First-principles data

crystal & space group & system & measured & theory & remark & result \\
\hline
rhombohedral LiAg & R3̄m & - & - & SCAN & - & theoretical band gap 0.00 eV \\
monoclinic EuGdBr₅ & C2/c & - & - & PBE+U & - & volume 30.1 Å³ per atom \\
alpha-cristobalite SiO₂ & P4₃2₁2 & - & a = 4.978, c = 6.948 Å (single crystal, single-crystal X-ray diffraction), density = 2.3 g/cm³ (low cristobalite, 296 K) & DFT (PBE) & - & lattice constant a 5.092 Å; lattice constant c 7.111 Å; density 2.165 g/cm³; mean distance to the nearest neighbour 1.625 Å \\
YCl3 & - & sheet, +1.5% biaxial strain in its plane & - & DFT (PBE) & - & energy relative to the unstrained cell 1.338 meV/atom; mean in-plane stress, positive in tension 0.373 N/m \\
hexagonal GaN & - & - & volume = 11.52 Å³/atom (diffraction) & RPBE & - & volume 12.0 Å³ per atom \\
monoclinic Ge₂CdZnO₄ & Cm & - & - & r2SCAN meta-GGA & doubtful: it includes the strain energy of another functional's geometry & formation energy -1.20 eV per atom \\
trigonal HfAlN & P31m & - & - & MACE-MPA-0 (machine-learned potential) & without LO-TO splitting & highest zone-center phonon frequency 353 cm⁻¹ \\
orthorhombic ordered PdSn₀.₅Ge₀.₅ & Pmn2₁ & uniaxially strained by -2% along [100] & - & r2SCAN meta-GGA & - & lattice constant a 3.557 Å; lattice constant b 6.222 Å; lattice constant c 6.407 Å; density 9.467 g/cm³; mean distance to the nearest neighbour 2.581 Å; shortest distance from Sn to its first shell of neighbours 2.687 Å \\
hexagonal Mn₂InCrO₅ & P6₃/mmc & - & - & r2SCAN meta-GGA & - & largest spin moment on one atom 4.460 μB \\
MoWS4 & - & sheet, +6% biaxial strain in its plane & - & HSE06 hybrid DFT & - & electron affinity 4.84 eV \\
hexagonal AlB₅N₆ & P6̄m2 & - & - & TPSS & - & theoretical band gap 2.55 eV \\
monoclinic AuSbS₂ & C2/m & - & - & DFT (PBE) & - & shortest distance from Au to its first shell of neighbours 2.589 Å; longest distance from Au to its first shell of neighbours 2.589 Å \\
rhombohedral Sc₂InAlO₆ & R3 & - & - & DFT (PBE) & - & mean electron effective mass 0.47 electron masses \\
cubic ScHfFe₄ & F4̄3m & (110) biaxial strain, ε = +1.5% & - & DFT (PBEsol) & - & density of states within about 0.2 eV of the Fermi level 0.770 states/eV per atom; spin polarisation near the Fermi level 18.03 %; largest spin moment on one atom 1.715 μB; mean in-plane stress, positive in tension 4.210 GPa \\
La2CoMnO6 & Fm-3m & - & - & DFT-LDA & - & bulk modulus 229 GPa \\
monoclinic Ga₂AlBP₄ & Pm & - & - & DFT (PBEsol) & - & shortest distance from Al to its first shell of neighbours 2.304 Å; longest distance from Al to its first shell of neighbours 2.394 Å \\